Measurements on VSi2 (P6422) find a volume of 12.82 Å³/atom (diffraction). GGA-PBE predicts that hexagonal VSi₂ has an average volume per atom of 12.8 A^3/atom. r2SCAN meta-GGA gives BaSrCoNiO5 [Pmmm] (at 8 GPa) an average DOS within approximately ±0.2 eV of the Fermi level of 0.640 states/eV per atom, a spin polarization near the Fermi level of -86.96 % and a maximum local spin moment of 2.650 Bohr magnetons. GGA-PBEsol gives MgZn₂O₃ [P3m1] (ordered, space group P3m1, 33% unlike pairs) a cell parameter a of 3.255 angstrom, a length of lattice vector c of 15.48 angstrom, a mass per unit volume of 4.747 g cm⁻³ and a mean NN distance of 1.972 angstrom. DFT-LDA predicts that a two-dimensional (2D) nanosheet of ordered InSe₀.₅S₀.₅ (uniaxially strained in-plane by +2%, normal to a shortest lattice vector) has an electron affinity χ of 4.78 eV.